## testibiopalladite (PdSbTe), (001) facet, 10.0 Å film
optB86b-vdW results
density of states N(E) averaged over approximately EF ± 0.2 eV: 0.429 states/eV per atom

## SnPtS4 (space group C2/m, monoclinic), two-dimensional (2D) nanosheet, 1 layer
GLLB-SC results
hole effective mass mh* harmonically averaged over directions: 0.526 m_0

## ordered Hg0.5Zn0.5S (space group P6_3mc, hexagonal), (10-10) facet, 10.2 Å film
DFT (r2SCAN) results
ionization energy: 5.70 eV

## YAlGe (space group Cmcm, orthorhombic)
DFT (PBE) results
calculated bandgap energy: 0.00 eV

## ordered In0.5Ga0.5S (space group P3m1, trigonal), two-dimensional (2D) nanosheet, 2 layers
PBE+D3(BJ) results
remark: doubtful
electron affinity (EA): 4.85 eV

## Mg3SnSi2N6 (space group P31m, trigonal)
PBE+D3 results
volume per atom: 12.0 Å^3/atom

## BaN2 (barium diazenide) (space group C2/c, monoclinic), (010) facet, 6.5 Å film
DFT (r2SCAN) results
vacuum work function: 1.76 eV

## MoNbS4 (space group P-6m2, hexagonal), V_Nb[0] center, under -1.2% of biaxial strain in the (0001) plane, 24-atom cell, from the pure elements
PBE+D3(BJ) results
energy of formation: 5.58 eV

## NiGe, (001) film, about 12 Å thick
DFT (r2SCAN) results
density of states N(E) averaged over approximately EF ± 0.2 eV: 0.423 states/eV per atom

## bcc elemental potassium, (001) facet, 7.8 Å film
WC results
remark: doubtful: the k-mesh, or the interpolation on it, may be too coarse
density of states N(E) averaged over approximately EF ± 0.2 eV: 0.962 states/eV per atom

## Si3CGe2 (space group P3m1), neutral C vacancy, 24-atom cell, from the pure elements
DFT (r2SCAN) results
remark: doubtful: it includes the strain energy of another functional's geometry
energy of formation: -0.77 eV

## BiSb (bismuth antimonide) (space group R3m, rhombohedral), (11-20) facet, 4.4 Å film
DFT (PBEsol) results
mean NN distance: 2.966 Å
distance between the top and bottom atomic planes of the slab: 2.437 Å
shortest interatomic distance d_min: 2.966 Å

## ordered Sc0.5In0.5N (space group P4/mmm, tetragonal), (110) facet, 4.6 Å film
DFT (PBEsol) results
mean NN distance: 2.179 Å
distance between the top and bottom atomic planes of the slab: 2.375 Å
shortest interatomic distance d_min: 2.085 Å

## Janus SnSSe, two-dimensional (2D) nanosheet, 2 layers
revPBE+D3(BJ) results
remark: doubtful
ionization energy: 5.74 eV

## TiO2 (titanium(IV) oxide) (space group Pnma, orthorhombic), (010) facet, 7.5 Å film
hybrid DFT (HSE06) results
calculated lowest direct band-gap energy E_dir: 4.855 eV
experiment: bulk TiO2 (anatase, I41/amd): smallest direct gap 3.98 eV (experiment quoted from earlier work)

## NiFe (space group R-3m, rhombohedral), (11-20) facet, 6.3 Å film
DFT (PBE) results
mean NN distance: 2.435 Å
distance between the top and bottom atomic planes of the slab: 4.951 Å
shortest interatomic distance d_min: 2.387 Å

## Sn2AuAg4In5 (space group Cm, monoclinic)
PW91 results
remark: doubtful: it includes the strain energy of another functional's geometry
ΔH_mix relative to Au3Ag4In5 (Cm) and Sn3Ag4In5 (Cm): 19.20 meV/atom

## HfO2 (hafnium(IV) oxide) (space group P4_2/nmc, tetragonal)
HSE06@PBE results
calculated widest gap in the density of states around EF: 6.541 eV
calculated electronic gap between occupied and empty levels: 6.541 eV
experiment: HfO2 (monoclinic, P21/c): band gap 5.8 eV

## stishovite (silicon(IV) oxide) (space group P4_2/mnm, tetragonal), (001) facet, 6.7 Å film
HSE06@PBE results
electron affinity (EA): 4.06 eV
experiment: SiO2 (amorphous): electron affinity 0.9 eV (300 K, approximate)

## HfRuTiN3 (space group Imm2, orthorhombic), (010) facet, 8.3 Å film
DFT (PBEsol) results
electron affinity (EA): 3.62 eV

## MgIn (space group P4/mmm, tetragonal), (110) facet, 13.7 Å film
DFT (PBEsol) results
calculated bandgap energy: 0.00 eV

## Sn3GeTe3Se (space group R3m, rhombohedral)
PET-OMat-S (machine-learned potential) results
Debye temperature from elastic constants: 168.3 K

## BaHfTe3 (space group Pnma, orthorhombic)
DFT (PBEsol) results
G_Hill: 24.64 GPa
Young's modulus (Voigt–Reuss–Hill average): 62.90 GPa

## Pb3STe2 (space group Fmmm)
DFT (PBEsol) results
volumetric mass density: 8.127 g/cm³
mean NN distance: 3.033 Å
average bond length from S to its 6 closest atoms: 3.069 Å